DFT results

[PET-MAD-S 1.6 (machine-learned potential)] InGaSb2 (space group P3m1): volume = 32.0 Å³/atom
[OFR2] cubic Laves phase Co2Nb: volume = 12.2 Å³/atom; vs observed: volume = 12.95 Å³/atom (diffraction)
[WC] La2LiO3H (space group Immm): formation energy = -2.70 eV/atom
[PET-OMat-S (machine-learned potential)] Ru (space group R-3m): volume = 13.8 Å³/atom; vs observed: Ru (P63/mmc): volume = 13.57 Å³/atom (diffraction)
[PBEsol] Y2Pt3PdGa2 (space group P3m1): phonon-limited resistivity at 300 K = 20.9 μΩ cm
[r²SCAN] InZnCuTi (space group F-43m) (remark: without LO-TO splitting): highest zone-center phonon frequency = 210 cm-1
[r²SCAN+rVV10] Ni5Ta (space group Cmmm): formation energy = -0.20 eV/atom
[PBEsol] Cd2Sn2As3Sb (space group C2): bulk modulus = 51 GPa
[optB88-vdW] HfW2Si2C5 (space group R3m) (remark: doubtful: the average over energy may be far from the value at the Fermi level itself, and can even change the other way): density of states within about 0.2 eV of the Fermi level = 0.335 states/eV per atom
[LDA] CrLiSe2 (space group R3m) (remark: doubtful: it includes the strain energy of another functional's geometry): formation energy = -0.69 eV/atom
[PBEsol] CaMg3 (space group Fm-3m): bulk modulus = 32 GPa
[PBEsol] Mg2Zn3Se4Te (space group Imm2), at 6 GPa: static dielectric constant = 8.6
[r²SCAN] MoPbSe4 (space group I41/a) (remark: without LO-TO splitting): highest zone-center phonon frequency = 333 cm-1
[r²SCAN] TiS (space group P63/mmc), -3.6% uniaxial strain along [1-100], other dimensions held: mean distance to the nearest neighbour = 2.440 Å, shortest distance from S to its first shell of neighbours = 2.440 Å, longest distance from S to its first shell of neighbours = 2.456 Å
[HSE06+D3(BJ)] VMgI3Br (space group C2/m): volume = 30.0 Å³/atom
[PBEsol] Al4YSr (space group F-43m), ε_biax = -0.5% in the (110) plane: lowest optical phonon at the zone centre (negative if imaginary) = 139.5 cm⁻¹
[PBEsol] MnP-type NiGe, ε_biax = -3% in the (001) plane (remark: doubtful): energy relative to the unstrained cell = 16.92 meV/atom
[PBEsol] CaRuAs (space group P-6m2): density of states within about 0.2 eV of the Fermi level = 0.879 states/eV per atom, Drude plasma energy (mean over directions) = 4.803 eV, Drude plasma energy (in the basal plane) = 5.598 eV, Drude plasma energy (along c) = 2.555 eV, resistivity times mean free path, ρλ (mean over directions) = 10.70 10⁻¹⁶ Ω m², resistivity times mean free path, ρλ (in the basal plane) = 8.347 10⁻¹⁶ Ω m²
[OFR2] LaPtGe2Al (space group I4mm): formation energy = -0.84 eV/atom
[mTASK] CdCaO2 (space group R-3m): mean electron effective mass = 0.35 m_e
[MGGAC] ScO2 (space group C2/m): computed smallest direct gap = 4.369 eV
[MACE-MPA-0+D3(BJ) (machine-learned potential)] InSbSe3 (space group Cmc21): volume = 26.3 Å³/atom
[r²SCAN] TaNiCo4 (space group F-43m) (remark: doubtful): bulk modulus = 213 GPa
[HISS+SOC] Cs3AuI2 (space group I4/mmm), on the lattice of Rb3AuI2: computed band gap = 3.21 eV
[SevenNet-0 (machine-learned potential)] Ru6Ti2B (space group Fm-3m): longitudinal speed of sound in a polycrystal = 5.240 km/s, transverse speed of sound in a polycrystal = 1.392 km/s, elastic Debye temperature = 197.1 K
[r²SCAN] AuBe5-type Ni5Zr: formation energy = -0.30 eV/atom; vs observed: formation enthalpy = -209.9 kJ/mol (powder, calorimetry)
[r²SCAN] CuPt-type GaAs0.5Sb0.5, ε_biax = +3% in the (0001) plane: energy relative to the unstrained cell = 18.65 meV/atom, mean in-plane stress, positive in tension = 3.646 GPa
[r²SCAN] AlB4P4Sb (space group Imm2): volume = 14.5 Å³/atom
[MS-PBEl] IrNaSSe (space group R3m): hole mass (harmonic mean over directions) = 0.896 m_e
[HSE06] GaIn2P3 (space group Cmc21): computed band gap = 1.70 eV
[HISS] ordered HgS0.2Se0.8 (space group R3m): volume = 28.1 Å³/atom
[r²SCAN+rVV10] HfZnMgO4 (space group Imma) (remark: doubtful: it includes the strain energy of another functional's geometry): formation energy = -2.93 eV/atom